Comparing methods with experiment: volume

Ba4PtTi2O10 (Cmce)
- calculated, PET-MAD-S 1.6 (machine-learned potential): 14.98 Å³/atom
- calculated, GGA-PBEsol: 14.61 Å³/atom
- calculated, r2SCAN meta-GGA: 14.98 Å³/atom
- experiment: 14.81 Å³/atom (diffraction)

KDyP4O12 (C2/c)
- calculated, r2SCAN meta-GGA: 13 Å³/atom
- experiment: 13.05 Å³/atom (diffraction)

C14H16N2O8Zn (P-1)
- calculated, r²SCAN+rVV10: 8.55 Å³/atom
- experiment: 9.07 Å³/atom (223 K, diffraction)

(H3O)2SnCl6·8H2O (P21/c)
- calculated, r²SCAN+rVV10: 10.99 Å³/atom
- experiment: 11.61 Å³/atom (diffraction)

K2LiAlF6 (R-3m)
- calculated, GGA-PBE: 13.21 Å³/atom
- experiment: 12.56 Å³/atom (diffraction)

Cd4P2I3 (Pbca)
- calculated, PBE0: 29.57 Å³/atom
- calculated, r2SCAN meta-GGA: 29.42 Å³/atom
- calculated, GGA-PBE: 30.24 Å³/atom
- calculated, DFT-LDA: 27.19 Å³/atom
- calculated, GGA-PBEsol: 28.23 Å³/atom
- experiment: 28.83 Å³/atom (diffraction)

Ag2MoO4 (Fd-3m)
- calculated, HSE06 hybrid DFT: 14.78 Å³/atom
- calculated, GGA-PBE: 14.98 Å³/atom
- calculated, PBE0: 14.74 Å³/atom
- calculated, DFT-LDA: 13.32 Å³/atom
- calculated, r²SCAN0: 14.36 Å³/atom
- experiment: 14.45 Å³/atom (298 K, diffraction)

CoFe(PO4)F (Cc)
- calculated, r²SCAN+U: 11.31 Å³/atom
- experiment: 11.29 Å³/atom (diffraction)

ι-Ce7O12
- calculated, r²SCAN+rVV10: 15.44 Å³/atom
- calculated, r²SCAN+U: 15.67 Å³/atom
- calculated, r2SCAN meta-GGA: 15.59 Å³/atom
- experiment: 15.64 Å³/atom (diffraction)

PN4H8I (P4/nbm)
- calculated, r²SCAN+rVV10: 11.97 Å³/atom
- calculated, r²SCAN+D4: 12.18 Å³/atom
- experiment: 12.34 Å³/atom (diffraction)

Ba3AlAs3 (Cmce)
- calculated, r2SCAN meta-GGA: 32.93 Å³/atom
- calculated, GGA-PBEsol: 31.71 Å³/atom
- calculated, GGA-PBE: 33.47 Å³/atom
- calculated, PET-OMAD-S+D3(BJ) (machine-learned potential): 30.45 Å³/atom
- calculated, MACE-MPA-0 (machine-learned potential): 33.06 Å³/atom
- experiment: 32.33 Å³/atom (200 K, diffraction)

Sc6OsTe2 (P-62m)
- calculated, r2SCAN meta-GGA: 22.22 Å³/atom
- calculated, r²SCAN+rVV10: 21.95 Å³/atom
- experiment: 21.63 Å³/atom (diffraction)

CdC7H2O6·3H2O (P1)
- calculated, r2SCAN meta-GGA: 9.58 Å³/atom
- experiment: 9.51 Å³/atom (120 K, diffraction)

TbNiSi2 (Cmcm)
- calculated, r2SCAN meta-GGA: 16.17 Å³/atom
- calculated, GGA-PBE: 16.44 Å³/atom
- experiment: 16.24 Å³/atom (diffraction)

C4H4ClN3 (Cmce)
- calculated, r²SCAN+rVV10: 10.35 Å³/atom
- experiment: 11.19 Å³/atom (293 K, diffraction)

KGaI4 (P21/c)
- calculated, r²SCAN+rVV10: 41.79 Å³/atom
- calculated, HSEsol: 43.67 Å³/atom
- experiment: 43.47 Å³/atom (diffraction)